Simulation summary

UO$_2$Cl$_2$ (space group Pnma) by r2SCAN -> calculated energy gap 2.13 eV
cesium yttrium molybdenum oxide CsYMo$_2$O$_8$ (space group P2/c) by HSE06 -> calculated energy gap 5.17 eV
Hf2Ir2GeSe (space group P-4m2) by HSE06 -> calculated energy gap 0.00 eV
AlCH (space group P4/nmm) by HSE06 -> calculated energy gap 1.72 eV
KWO$_2$N (space group C2/c), start: r²SCAN by GW (G₀W₀@r2SCAN) -> calculated energy gap 4.98 eV
bismuth aluminum chloride BiAlCl$_6$ (space group P2$_1$/c) by HSE06 -> calculated energy gap 4.90 eV
Zn2SeS3 (space group P21) by r2SCAN -> calculated energy gap 1.53 eV
KNa2Tl2 (space group R-3m) by r2SCAN -> calculated energy gap 0.00 eV
YCl3 (space group P63/m) by HSE06 -> calculated energy gap 5.37 eV
SrCO$_3$ (space group Ama2) by HSE06 -> calculated energy gap 6.48 eV
stibioclaudetite (SbAsO$_3$) by HSE06 -> calculated energy gap 4.54 eV
potassium barium niobium oxide KBaNbO$_4$ (space group Pna2$_1$) by DD-r2SCANH with spin-orbit coupling -> calculated energy gap 7.44 eV
RbSeO2F (space group Pc) by HSE06 -> calculated energy gap 3.81 eV
mercury oxide HgO (space group F$\bar{4}$3m) by optB86b-vdW -> calculated energy gap 0.00 eV [experiment: HgO (Pnma): band gap 1.9 eV (powder)]
SnICl (space group P2$_1$/c) by HSE06+D3 -> calculated energy gap 3.39 eV
intermetallic TmPt$_2$Al (space group Fm$\bar{3}$m) by r2SCAN (remark: 4f levels left out) -> calculated energy gap 0.00 eV
In$_3$AsSe$_3$ (space group R3m) by HSE06 -> calculated energy gap 1.34 eV
KGe$_5$As$_5$P$_2$ (space group Pmc2$_1$) by HSE06 -> calculated energy gap 1.91 eV
zinc beryllium sulfide ZnBe$_2$S$_3$ (space group Imm2) by HSE06 -> calculated energy gap 3.99 eV
Na$_2$TeO$_3$ (space group P2$_1$/c) by DD-r2SCANH with spin-orbit coupling -> calculated energy gap 5.60 eV
tetradymite-type Bi$_2$TeSe$_2$ by HSE06 -> calculated energy gap 1.20 eV [experiment: Bi2TeSe2 (alloy, R-3m): band gap 0.25 eV (ARPES at 10-80 K)]
CsReO4 (space group Pnma) by HSE06 -> calculated energy gap 5.99 eV
Pd2GeSiSe2 (space group Pc) by HSE06 -> calculated energy gap 0.24 eV
g-C3N4 (space group P-6m2) by r2SCAN+rVV10 -> calculated energy gap 1.78 eV
Zn$_2$AlSbSe$_2$ (space group P3m1) by HSE06 -> calculated energy gap 0.91 eV
AgPtO3 (space group Cmmm) by HSE06 -> calculated energy gap 0.00 eV
Tl2SnO2 (space group R-3m) by rev-vdW-DF2 -> calculated energy gap 0.00 eV
sodium thallium oxide NaTlO (space group R3m) by r2SCAN -> calculated energy gap 1.33 eV
ordered K$_{1.5}$Na$_{0.5}$AuP (space group Pm), start: r²SCAN by GW (G₀W₀@r2SCAN) -> calculated energy gap 1.59 eV
mercury indium selenide HgIn$_2$Se$_2$ (space group P$\bar{3}$m1) by HSE06 -> calculated energy gap 1.06 eV
beta-SnSe by HSE06 -> calculated energy gap 0.48 eV [experiment: SnSe (phase not stated): band gap 0.9 eV (indirect, bulk)]
TiO(SeO$_3$) (space group P2$_1$/c) by HSE06 -> calculated energy gap 3.88 eV